When GeBi2Te4 in I-4m2 is calculated with GFN1-xTB (tight binding), the mean atomic volume is 29 Å³/atom. Experimentally, GeBi2Te4 (R-3m) has a volume of 29.61 Å³/atom (diffraction). When ordered As2S1.5Te1.5 in C2/m is calculated with rVV10, the mean atomic volume is 26 Å³/atom. When Si5C7 in Amm2 (at 1 GPa) is calculated with DFT (LDA), the mean atomic volume is 12 Å³/atom. We ran DFT (LDA) on NiHg4 intermetallic in Im-3m (at 6 GPa) and found that its mean atomic volume is 20 Å³/atom. We ran RPBE+U on ordered Mg0.5Cd0.5Se in R3m and found that its mean atomic volume is 29 Å³/atom. When demicheleite-(I) (bismuth sulfoiodide) (-1.5% uniaxial strain along [100]) is calculated with PET-OMAD-S+D3(BJ) (machine-learned potential), the mean atomic volume is 27 Å³/atom. Experimentally, unstrained BiSI (Pnma) has a volume of 29.62 Å³/atom (diffraction). We ran DFT-PBEsol on In3Al2NP4 in R3m and found that its mean atomic volume is 21 Å³/atom. We ran DFT-PBE on Ni2MnFe intermetallic in P4/mmm and found that its mean atomic volume is 12 Å³/atom. When ordered PbZr0.5Ti0.5O3 in Pmm2 (+1.5% biaxial strain in the (010) plane) is calculated with SevenNet-0 (machine-learned potential), the mean atomic volume is 15 Å³/atom. We ran DFT-PBE on TiC in P-6m2 and found that its mean atomic volume is 11 Å³/atom. In experiments on TiC (Fm-3m), the volume is 10.13 Å³/atom (diffraction). We ran DFT-PBE on AgNiAsBr in R3m and found that its mean atomic volume is 20 Å³/atom. We ran DFT-PBE on strontium tin zirconium oxide (SrSnZr2O6) in P4/mmm (at 4 GPa) and found that its mean atomic volume is 14 Å³/atom. We ran DFT-PBEsol on CuGaSe2 in P3m1 and found that its mean atomic volume is 22 Å³/atom. In the lab, CuGaSe2 (I-42d) shows a volume of 21.76 Å³/atom (293 K, diffraction). We ran DFT-PBE on WZ gallium arsenide and found that its mean atomic volume is 24 Å³/atom. Experimentally, GaAs (F-43m) has a volume of 22.59 Å³/atom (diffraction). When Sr2ZrHfO6 in Amm2 is calculated with DFT-PBE, the mean atomic volume is 14 Å³/atom. When Fe3CoPdNi intermetallic in Cm (+2.4% uniaxial strain along [001]) is calculated with DFT-PBEsol, the mean atomic volume is 12 Å³/atom. When Ag3CuAl8 in C222 (-1.6% biaxial strain in the (001) plane) is calculated with EAM (force field), the mean atomic volume is 18 Å³/atom. We ran r2SCAN+rVV10 on ordered Sn0.5Ge0.5O in P4/nmm (+3% biaxial strain in the (001) plane) and found that its mean atomic volume is 16 Å³/atom. When GaSe in P-6m2 is calculated with r2SCAN+D3(BJ), the mean atomic volume is 25 Å³/atom. As measured, it has a volume of 24.14 Å³/atom (diffraction). When aluminum gallium tungsten oxide (Al3Ga3WO12) in R3 (at 6 GPa) is calculated with DFT (LDA), the mean atomic volume is 9 Å³/atom. We ran DFT-PBEsol on GST in P1 and found that its mean atomic volume is 30 Å³/atom. When Sr2NiTeO6 in I4/m (+0.5% uniaxial strain along [001]) is calculated with DFT-PBE (remark: not the ground state), the mean atomic volume is 13 Å³/atom. As measured, unstrained Sr2NiTeO6 (C2/m) has a volume of 12.33 Å³/atom (diffraction). We ran DFT-PBE on GaAlO3 in Cm and found that its mean atomic volume is 10 Å³/atom. When W3NbGe2Si6 in C2/m is calculated with DFT-PBE, the mean atomic volume is 14 Å³/atom.